First-principles data

[GW (G0W0@PBE)] half-Heusler YNiBi [F-43m], at 2 GPa: theoretical direct gap Eg,dir = 1.271 eV
[r²SCAN] Mo2InC [R3m]: mean atomic volume = 14.5 Å³/atom
[GGA-PBEsol] Ba3CaSe4 [Pm-3m]: longitudinal sound speed in the polycrystalline material = 3.937 km s⁻¹, polycrystalline transverse sound velocity = 2.244 km s⁻¹, Debye temperature ΘD from the average sound velocity = 231.2 K
[GGA-PBEsol] Nb4CSb2P [P-3m1], cell parameters taken from Zr4CSb2P: DOS within ~0.2 eV of EF = 0.565 states/eV per atom
[HSE] In2PSb [Pmc21]: mean atomic volume = 30.0 Å³/atom
[r²SCAN] InCuNi2 [P4/mmm]: DOS within ~0.2 eV of EF = 0.338 states/eV per atom, Drude plasma energy ħω_p averaged over directions = 4.517 eV, basal-plane Drude plasma energy ħω_p = 3.858 eV, Drude plasma frequency for light polarized along c = 5.608 eV, orientation-averaged ρλ product = 15.60 10⁻¹⁶ Ω m², basal-plane resistivity scaling figure of merit (ρ0λ) = 20.57 10⁻¹⁶ Ω m²
[HSE] InIr2Sr2Si [P4mm]: DOS within ~0.4 eV of EF = 0.380 states/eV per atom
[LDA] PdRb2SeS [C2/m]: ΔHf = -1.05 eV/atom
[HSE] BiCd2YO6 [R3]: min. optical phonon freq. at Γ (imag. as negative) = 90.79 1/cm
[HSE] FeRuTiGe [F-43m], -1.5% uniaxial strain parallel to [001] (remark: without LO-TO splitting): highest Γ-point phonon frequency = 300 1/cm
[DD-r²SCANH] alpha-arsenic telluride, biaxially strained by +1% in the (001) plane: theoretical direct gap Eg,dir = 0.673 eV [lab value: unstrained As2Te3 (C2/m): band gap = 1.0 eV (298 K)]
[r²SCAN] Au5MgAs [P4/mmm], cell parameters taken from MgPt5As: average distance from each atom to its closest neighbor = 2.621 angstrom, d_avg (Au site to first-shell neighbours) = 2.779 angstrom
[MN15-L] Cu4ZnSn [F-43m]: theoretical bandgap energy = 0.00 eV
[HSE] Ti3NbPd2 [P4/mmm]: DOS within ~0.2 eV of EF = 0.845 states/eV per atom
[GGA-PBEsol] MgCd4S2Te3 [R3m]: bulk modulus B = 45 GPa
[SCAN+rVV10] KRbRuSe2Cl4 [I-4m2] (remark: doubtful: the gap is so narrow that the bands may be inverted): orientationally averaged effective hole mass (harmonic average) = 0.557 mₑ
[HSE] ordered Rb0.5K0.5TlBr0.5Cl1.5 [Pm]: mean atomic volume = 35.7 Å³/atom
[GGA-PBEsol] Zn2Ir [P-62m]: mean atomic volume = 14.0 Å³/atom
[r²SCAN] cadmium titanate (CdTiO3) [Cmc21]: min. optical phonon freq. at Γ (imag. as negative) = -102.1 1/cm, average high-frequency dielectric constant = 5.969, static refractive index n(0) averaged over directions = 2.443
[GGA-PBEsol] NbHf2LuO8 [I-4]: ΔHf = -3.33 eV/atom
[r²SCAN] ZrWSi [Ima2]: cell parameter a = 5.120 angstrom, lattice constant b = 6.286 angstrom, lattice parameter c = 6.189 angstrom, crystallographic density Dx = 10.11 g/cc, average distance from each atom to its closest neighbor = 2.622 angstrom
[WC] ZrMnCu2Te4 [Fmm2] (remark: doubtful: it includes the strain energy of another functional's geometry): ΔHf = -0.10 eV/atom
[HSE] Au3Nb [P4/nmm]: ΔHf = -0.02 eV/atom
[r²SCAN] rock-salt barium oxide, biaxially strained by -2.4% in the (001) plane (remark: without LO-TO splitting): highest Γ-point phonon frequency = 156 1/cm [lab value: unstrained BaO (Fm-3m): highest zone-centre phonon = 146 cm⁻¹ (infrared TO mode)]